Calculated properties

| formula | symmetry | measured | theory | remark | E_form [eV/atom] |
|---|---|---|---|---|---|
| tetragonal KRb3Sr4As4 | I4mm, tetragonal | - | r2SCAN+SOC | - | -1.0 |
| trigonal CoPd2Al3 | P-3m1, trigonal | - | vdW-DF2 | - | -0.6 |
| orthorhombic Ta2CSi | Pmn21, orthorhombic | - | vdW-DF3-opt2 | - | -0.4 |
| orthorhombic ordered AlAs0.5Sb0.5 | Pmm2, orthorhombic | - | PBEsol | - | -0.3 |
| rhombohedral ordered Zn0.25Hg0.75Te | R3m, rhombohedral | - | rSCAN | doubtful: it includes the strain energy of another functional's geometry | -0.3 |
| Ba2ScBiO6 | Fm-3m | - | HSE06 | doubtful: it includes the strain energy of another functional's geometry | -2.5 |
| cubic Pd3In | Pm-3m, cubic | Pd3In (I4/mmm): formation enthalpy = -212.6 kJ/mol (powder, 320 K, liquid-tin solution calorimetry) | MACE-MPA-0 (machine-learned potential) | - | -0.4 |
| monoclinic InGa2NSb2 | Cm, monoclinic | - | PET-MAD-S 1.6 (machine-learned potential) | - | 0.0 |